Computed values

With DFT-r2SCAN, we obtain for Ag2InBr5 in Cmcm, orthorhombic a hole conductivity effective mass (directional harmonic mean) of 0.761 m0. Calculations on La6FeCoC8 in P-1 with BEEF-vdW yield a DOS within ~0.4 eV of EF of 0.453 states/eV per atom. With PET-OMat-S+D3(BJ) (machine-learned potential), we obtain for C20H10N2 in P-1 a cell volume per atom of 9.7 Å^3/atom. As measured, C20H10N2 (P-1) has a volume of 10.24 Å³/atom (100 K, diffraction). Calculations on Cs2InH5 in P4/mmm, tetragonal with DFT-r2SCAN yield a conduction-band effective mass of 0.42 m0. Calculations on Rb4HfSe4 in I-42m (on the lattice of Rb4HfS4) with GW (G₀W₀@r2SCAN) yield a theoretical bandgap of 4.04 eV. With WC, we obtain for VFe3 in I4/mmm (remark: doubtful) a net magnetization of 1.37 μB per atom. Calculations on C10H6N2O4 in P-1, triclinic (at 3 GPa) with r2SCAN+D4 yield a cell volume per atom of 8.6 Å^3/atom. Experiment gives C10H6N2O4 (P-1) at ambient pressure a volume of 10.78 Å³/atom (diffraction). With SevenNet-0 (machine-learned potential), we obtain for ReNi4 in I4/m, tetragonal a lowest zone-center optical phonon frequency (negative if imaginary) of 140.9 1/cm.